MACE-MPA-0 (machine-learned potential) gives Pb2TiSnO6 in Pmm2 a volume per atom of 13.7 Å³/atom.

MACE-MPA-0+D3(BJ) (machine-learned potential) gives cadmium zirconate in R3c (under biaxial strain of -0.5% in the (10-10) plane) a volume per atom of 13.2 Å³/atom.

MACE-MPA-0 (machine-learned potential) gives FeVO4 in Cmcm a volume per atom of 12.7 Å³/atom. Measurements on it find a volume of 11.86 Å³/atom (diffraction).

PBE predicts that AuNaTe4 in P2/c (P = 4 GPa) has a volume per atom of 28.7 Å³/atom.

PBE+D3(BJ) gives NbSSe in P-6m2 a volume per atom of 19.9 Å³/atom.

PBEsol gives La2FeZrS6 in Fm-3m a volume per atom of 19.8 Å³/atom.

GFN1-xTB (tight binding) predicts that B1 indium nitride has a volume per atom of 14.3 Å³/atom. In experiments on InN (P63mc), the volume is 15.39 Å³/atom (diffraction).

PBE gives HfNbGe2Si2 in C2 a volume per atom of 16.3 Å³/atom.

PET-OMat-S (machine-learned potential) gives tetragonal strontium titanate in I4/mcm a volume per atom of 12.2 Å³/atom. In experiments on SrTiO3 (I4/mcm), the volume is 11.84 Å³/atom (diffraction).

PET-OMAD-S (machine-learned potential) gives Co2Al5 in P6_3/mmc (under biaxial strain of +3% in the (0001) plane) a volume per atom of 14.0 Å³/atom. Experiment gives unstrained Co2Al5 (P63/mmc) a volume of 13.67 Å³/atom (diffraction).

WC predicts that NbMoCN in R3m has a volume per atom of 10.7 Å³/atom.

PBE gives δ-hafnium nitride a volume per atom of 11.5 Å³/atom. Experimentally, it has a volume of 11.53 Å³/atom (diffraction).